{"compound": "Pd2PtRh4", "space_group": "R3m", "method": "DFT-r2SCAN", "density [g/cm³]": 13.62, "energy above competing phases [meV/atom]": 20, "cohesive energy [eV/atom]": 5.09, "states at Fermi level [per eV per atom]": 1.49}
{"compound": "FeNaO2", "space_group": "Pmmn", "method": "r²SCAN+U+rVV10", "volume [Å³ per atom]": 10, "expt.": "FeNaO2 (Pna21): volume = 13.60 Å³/atom (diffraction)"}